Sr2CaO3 (C2/c, No. 15) was studied in DFT (r2SCAN), where its ΔHf equals -3.03 eV per atom.
RbBa2IO6 (P2_1/m, No. 11) was studied in DFT-PBE, where its cell volume per atom equals 17.6 A^3/atom.
Ca2AgO3 (Immm, No. 71) was studied in DFT (r2SCAN), where its density equals 4.78 g/cm³, its ΔE vs. competing phases equals 96 meV atom⁻¹, its cohesive energy Ec equals 4.73 eV per atom and its Fermi-level density of states equals 0.10 per eV per atom.
FeRhPtCu (F-43m, No. 216) was studied in DFT (r2SCAN), where its theoretical energy gap equals 0.00 eV.
In experiments on ZrZn (Pm-3m), the volume is 18.56 Å³/atom (diffraction). ZrZn (Pm-3m, No. 221) was studied in DFT-PBE, where its cell volume per atom equals 18.6 A^3/atom.
Hg6I5Cl (P3m1) was studied in r2SCAN+rVV10, where its net magnetic moment μ equals 0.00 μ_B/atom.
RbFeCl3 (Cmmm, No. 65) was studied in r2SCAN+U+rVV10, where its ΔHf equals -1.67 eV per atom.
Within DFT (r2SCAN), BaRu2Sb2 (I4/mmm, No. 139) (no spin) is found to have a theoretical energy gap of 0.00 eV.
When NaReO4 (I41/a) is measured, the formation enthalpy is -249.4 kcal/mol, or -1.803 eV/atom (298 K). Within hybrid DFT (HSE06), NaReO4 (Pnma, No. 62) is found to have a ΔHf of -1.81 eV per atom.
Within DFT-PBE, NaCrO3 (C2/c, No. 15) is found to have a net magnetic moment μ of 0.20 μ_B/atom.
TmPaTc2 (Fm-3m, No. 225) was studied in DFT (r2SCAN), where its cell volume per atom equals 19.5 A^3/atom.
TlPb2SbO4 (Pmm2, No. 25) was studied in r2SCAN+rVV10, where its cell volume per atom equals 19.4 A^3/atom.
CaPtBe2 (R-3m) was studied in hybrid DFT (HSE06), where its theoretical energy gap equals 0.00 eV.
Ca2BN2(N3) (C2/m, No. 12) was studied in r2SCAN+rVV10, where its density equals 2.22 g/cm³, its ΔE vs. competing phases equals 47 meV atom⁻¹ and its cohesive energy Ec equals 5.22 eV per atom.
BeIn2S4 (Pc) (no spin) was studied in DFT (r2SCAN), where its cell volume per atom equals 22.5 A^3/atom.
Within DFT (r2SCAN), CaGd2B6C3 (R-3m, No. 166) is found to have a modulus of rigidity (G) of 95 GPa and a Young's modulus of 234 GPa.
When GdNi4B (P6/mmm) is measured, the saturation moment per atom is 1.17 μB. Within DFT (r2SCAN), GdNi4B (P6/mmm, No. 191) is found to have a largest local moment of 7.06 μ_B, a magnetic polarization J of 1.11 T, an abs(P(EF)) of 8 % and an energy advantage of parallel spin alignment over the best alternative arrangement of 7 meV per magnetic atom.
Within DFT (r2SCAN), NaBO2 (R-3c, No. 167) is found to have a theoretical energy gap of 4.91 eV.
GdB2 (P6/mmm) was studied in DFT (r2SCAN), where its modulus of rigidity (G) equals 121.6 GPa and its Young's modulus equals 287 GPa.
When HfSiO4 (amorphous) is measured, the band gap is 6.0 eV. scheelite-type HfSiO4 (I4_1/a, No. 88) was studied in hybrid DFT (HSE06), where its theoretical energy gap equals 6.73 eV.
Mg38O38S3 (P2, No. 3) was studied in r2SCAN+rVV10, where its ΔHf equals -2.88 eV per atom.
Within DFT (r2SCAN), LiCuMnSe2 (P2_1/m, No. 11) is found to have a density of 4.94 g/cm³, a ΔE vs. competing phases of 22 meV atom⁻¹ and a cohesive energy Ec of 3.58 eV per atom.
Experiment gives ThOF2 (phase not stated) a density of 9.1 g/cm³. Within DFT (r2SCAN), ThOF2 (P2_1/m, No. 11) is found to have a density of 7.58 g/cm³, a ΔE vs. competing phases of 48 meV atom⁻¹ and a cohesive energy Ec of 6.94 eV per atom.
KMn4Sb2As (P4/mmm, No. 123) was studied in DFT (r2SCAN), where its net magnetic moment μ equals 0.00 μ_B/atom.